Simulation summary

[DFT (r2SCAN)] Cd3SeTe2 (P3m1): length of lattice vector a = 4.538 Å, length of lattice vector c = 22.28 Å, mass density = 5.614 g/cm3, mean nearest-neighbour (NN) spacing = 2.748 Å, minimum first-shell distance around Te = 2.811 Å, maximum first-shell bond length around tellurium = 2.846 Å
[PBE0@PBE] SnGe3S2Se2 (Pm, monoclinic), (001) plane strained biaxially by +1.6%: computed E_g = 2.11 eV
[DFT (PBEsol)] MgCo6Si4Ge2 (P3m1, trigonal): mean density of states in a window of roughly ±0.4 eV centred on E_F = 0.506 states/eV per atom
[DFT (PBEsol)] KLaHfNbO6 (F-43m, cubic): mass density = 6.832 g/cm3, mean nearest-neighbour (NN) spacing = 2.174 Å, length of lattice vector a = 8.094 Å, average distance from the Hf site to its 6 nearest neighbors = 2.051 Å
[HSE06@PBE] rocksalt lithium hydride, shear strain of +5.4% between the [110] and [001] directions: computed lowest direct band-gap energy E_dir = 3.961 eV
[DFT (PBE)] Ta2Nb2CN3 (P3m1), +0.5% biaxial strain in the (0001) plane: average volume per atom = 10.9 Å^3/atom
[LAK] CoNiCuAl (P4mm, tetragonal), with the lattice vectors of IrNiCuAl: net magnetic moment μ = 0.52 μB per atom
[DFT-LDA] MnFe2Sn (P4/mmm, tetragonal): mean density of states in a window of roughly ±0.4 eV centred on E_F = 1.084 states/eV per atom, spin polarisation near the Fermi level = -5.25 %, largest atomic spin magnetic moment = 2.678 μ_B
[DFT (r2SCAN)] Pb2TiSnO6 (P4mm): computed E_g = 2.04 eV
[DFT (PBE)] FeOCl (iron oxychloride), two-dimensional crystal (remark: not the ground state): mean density of states in a window of roughly ±0.2 eV centred on E_F = 0.933 states/eV per atom, spin polarisation near the Fermi level = -46.53 %, largest atomic spin magnetic moment = 3.396 μ_B
[r2SCAN0] Na3V6N11 (P4bm, tetragonal), (100) plane strained biaxially by +1.2%: computed E_g = 2.41 eV
[r2SCAN+D3(BJ)] YGa3O6 (R3, rhombohedral): average volume per atom = 10.5 Å^3/atom
[DFT (r2SCAN)] Ti6CN5 (C2/m), +1.5% biaxial strain in the (100) plane: average volume per atom = 9.8 Å^3/atom
[MACE-MPA-0 (machine-learned potential)] D022 VNi3: average volume per atom = 11.3 Å^3/atom [measured: volume 11.14 Å³/atom (diffraction)]
[HSE06@PBE] YAlO3 (yttrium orthoaluminate) (R-3c, rhombohedral), (0001) plane strained biaxially by +2.25%: computed E_g = 6.69 eV
[DFT (r2SCAN)] LiMn2O2F3 (Cmcm): net magnetic moment μ = 0.00 μB per atom